InMg (Amm2, orthorhombic)
functional: DFT (PBE)
average DOS within approximately ±0.4 eV of the Fermi level: 0.456 states/eV per atom

aluminum selenide (Cc, monoclinic), neutral v_Al (site 2 of 2), 30-atom supercell
functional: r2SCAN meta-GGA
theoretical largest spacing between adjacent energy levels near the Fermi level: 1.177 eV
theoretical HOMO-LUMO gap: 0.227 eV
observed: undoped Al2Se3 (Cc): band gap = 3.1 eV

CuPt-ordered InAlP2 (R3m), (11-20) surface, 4.0 Å film
functional: HSE06@PBE
theoretical electronic band gap: 2.74 eV
observed: In0.5Al0.5P (zincblende random alloy, F-43m): smallest direct gap = 2.6 eV (film, low-temperature optical absorption)

BiSbSe3 (Pnma, orthorhombic), (100) surface, thickness t = 11.6 Å
functional: HSE06@PBE
IP: 5.49 eV

YB6 (Pm-3m)
functional: r²SCAN+rVV10
average DOS within approximately ±0.4 eV of the Fermi level: 0.118 states/eV per atom

Ge2NbSi2Ti (C2, monoclinic)
functional: DFT (PBEsol)
minimum atomic pair distance r_min: 2.555 Å

GaIn2P3 (Imm2, orthorhombic), (010) surface, thickness t = 12.1 Å
functional: HSE06@PBE
electron affinity (EA): 3.61 eV

ordered Cd0.5Mg0.5Cl2, 2D slab
functional: DFT (PBE)
electron affinity (EA): 3.79 eV

CSi9 (R3m, rhombohedral)
functional: DFT (PBEsol)
formation enthalpy: 0.19 eV/atom

orthorhombic SRO, (001) surface, thickness t = 5.5 Å
functional: DFT (PBEsol)
E_surf: 1.14 J m⁻²

ordered In0.25Ga0.75Se (P3m1, trigonal)
functional: PBE+D3(BJ)
lattice parameter a: 3.836 Å
lattice constant c: 32.16 Å

ordered CdS0.25Se0.5Te0.25 (P3m1, trigonal)
functional: PBE0
theoretical largest spacing between adjacent energy levels near the Fermi level: 1.498 eV
theoretical HOMO-LUMO gap: 1.498 eV

ordered AlP0.25As0.75 (R3m, rhombohedral), Ge_P, 1 of 4 replaced
functional: r2SCAN meta-GGA
lattice parameter a: 3.986 Å
lattice constant c: 39.23 Å
average bond length at the dopant site (4 nearest neighbors): 2.464 Å
per-atom volume change ΔV/V0: 1.059 %

boron nitride (P-6m2, hexagonal), 2D slab, number of layers: 2
functional: rev-vdW-DF2
remark: doubtful
electron effective mass m*: 0.95 mₑ

titanium monosilicide (Cmmm, orthorhombic), (100) surface, thickness t = 5.4 Å
functional: DFT (PBE)
average DOS within approximately ±0.2 eV of the Fermi level: 0.893 states/eV per atom

zirconia, film with its surfaces parallel to the (010) planes, ~8 Å thick, outermost Zr replaced by Hf
functional: TPSS
IP: 3.80 eV